Computed values

1. CuIrNi [#107]: PET-OMat-S (machine-learned potential) volume 13 Å³/atom
2. Co7Al [Fm-3m], -0.75% uniaxial strain along [001]: MEAM (force field) volume 12 Å³/atom
3. gamma′-AlNi3 [#221]: vdW-DF2 volume 12 Å³/atom
4. I2O4Pb3Te [#38]: GGA-PBEsol volume 22 Å³/atom
5. ordered Ga0.2Al0.8As [#8]: GFN1-xTB (tight binding) volume 22 Å³/atom
6. Hf2InN [#194]: GGA-PBEsol volume 16 Å³/atom
7. Al5As6In [#162]: BEEF-vdW volume 20 Å³/atom
8. B2W [#166]: GGA-PBEsol volume 9 Å³/atom; vs measured: B2W (P6/mmm): volume 8.03 Å³/atom (diffraction)
9. Cu2O3Si [#36], -0.8% (100) biaxial strain: HSE06+D3(BJ) volume 12 Å³/atom
10. GeIr2SnTe8 [#2]: rMS-RPBEl volume 27 Å³/atom
11. HfO6SnZn2 [#146]: MACE-MPA-0 (machine-learned potential) volume 12 Å³/atom
12. Ca3Se2Te [#164]: r²SCAN volume 28 Å³/atom
13. BaIn2Mg [#225]: DFT-LDA volume 28 Å³/atom
14. CuTi3 [#123]: HSE volume 16 Å³/atom; vs measured: volume 15.53 Å³/atom (diffraction)
15. monteponite (CdO), -2.25% (110) biaxial strain: GGA-PBEsol volume 13 Å³/atom; vs measured: unstrained CdO (Fm-3m): volume 12.95 Å³/atom (diffraction)
16. CuPtTiZn [#119]: vdW-DF volume 15 Å³/atom
17. Cd2S2Se3Zn3 [#44], +1% (001) biaxial strain: Stillinger-Weber (force field) volume 24 Å³/atom
18. CLaN2O2Y [#156], at 20 gigapascals: HSE volume 13 Å³/atom
19. NbRuNiAl [I-4m2], at 2 GPa: HSE03+SOC volume 14 Å³/atom
20. CFKO3Sr [#187]: SevenNet-0 (machine-learned potential) volume 17 Å³/atom; vs measured: volume 16.07 Å³/atom (293 K, diffraction)
21. InPt2Sc [#123]: r²SCAN volume 18 Å³/atom
22. Hg4MgS4Te [Imm2]: HSE volume 27 Å³/atom
23. La3MgO [#221]: vdW-DF3-opt2 volume 26 Å³/atom
24. Hg3STe4Zn2 [#8]: Stillinger-Weber (force field) volume 30 Å³/atom